formula  symmetry  functional  shear modulus [GPa]  Young's modulus [GPa]  expt.
Pt2Bi3  R-3c, rhombohedral  r²SCAN  21  58  -
LiSbO3  R3c  r²SCAN  111  268  -
molybdic oxide  P2_12_12_1, orthorhombic  r²SCAN  35  84  -
B2 zirconium cobalt  Pm-3m, cubic  r²SCAN  68  173  shear modulus 49.2 GPa (polycrystal, 296 K, ultrasonic), Young's modulus 132 GPa (polycrystal, 296 K, ultrasonic)
Sm3Co2Ge3  Cmcm, orthorhombic  r²SCAN  55  138  -
LaPaAl8C8  P-1, triclinic  r²SCAN  106  262  -
SrGa2Si2O8  C2/c  r²SCAN  28  76  -
SrFeIr3In2Ge4  Cm, monoclinic  r²SCAN  73  182  -
RaPb2TeSe2  P-3m1  r2SCAN+rVV10  24  62  -
Cs2Hf4Zr2C3O6  P2_1/c, monoclinic  r²SCAN  41  110  -
CsScZr2N4  R-3m  r²SCAN  84  212  -
VGaGe  Fdd2, orthorhombic  r²SCAN  92  215  -
Hf3GeB4  P-6m2, hexagonal  GGA-PBEsol  162  385  -
Pb7PdCr8O32  P1, triclinic  r²SCAN  19  48  -
Zr15Ni16Sn16Sb  I-43m  r²SCAN  78  194  -
ScHf4N4  I4/m, tetragonal  r²SCAN  140  347  -
Sr2CeOsO6  P2_1/c, monoclinic  r²SCAN  51  138  -
B1 scandium antimonide  -  r2SCAN+rVV10  42  106  -
D03 Fe3Co  Fm-3m, cubic  r²SCAN  100  258  -
Ca2CuGa2As3  P-6m2, hexagonal  r2SCAN+rVV10  46  113  -
AgAlSiSe4  I-4  r2SCAN+rVV10  17  44  -
Sc2Zr3Ge5  Cmcm, orthorhombic  r²SCAN  66  166  -
NiAs-type rhodium monotelluride  -  r²SCAN  39  106  -
Ca3La2Ni7  P-3m1, trigonal  r2SCAN+rVV10  22  57  -
Ta6Ni16Ge7  Fm-3m, cubic  r²SCAN  103  269  -
Li2Co3O6  P-3m1, trigonal  r2SCAN+U+rVV10  67  169  -
Al12C3N8  R3m, rhombohedral  r²SCAN  127  313  -
Ba2Sc4Os2SnGe  P4/nmm  r²SCAN  28  72  -
α-MnAs  P63/mmc  r²SCAN  45  110  -
CuTiO3  P-1  r2SCAN+U  69  179  -
spinel HgAl2S4  -  r2SCAN+rVV10  35  92  -
TiMoTc  Cmmm, orthorhombic  r²SCAN  96  253  -